Calculated properties

intermetallic TiRu2RhAl2 (space group P2/m); HSE06; volume: 13.5 Å³ per atom
intermetallic Pt3Zn (space group Cmmm); PBEsol; volume: 14.6 Å³ per atom [observed: Pt3Zn (Pm-3m): volume = 14.75 Å³/atom (diffraction)]
AlGa3PAs3 (space group Pmm2); optB86b-vdW; volume: 22.5 Å³ per atom
Sc2RhNi (space group P4/mmm); MS-PBEl; volume: 16.4 Å³ per atom
strontium titanium platinum oxide (Sr2TiPtO6) (space group I4/m); LDA; volume: 11.6 Å³ per atom
CsBr3 (space group P-1); r2SCAN+SOC; volume: 48.0 Å³ per atom
intermetallic LiTiRhPb (space group F-43m), under uniaxial strain of +1% in the [001] direction; r²SCAN; volume: 16.1 Å³ per atom
Ga5P2As3 (space group C2); r²SCAN; volume: 21.7 Å³ per atom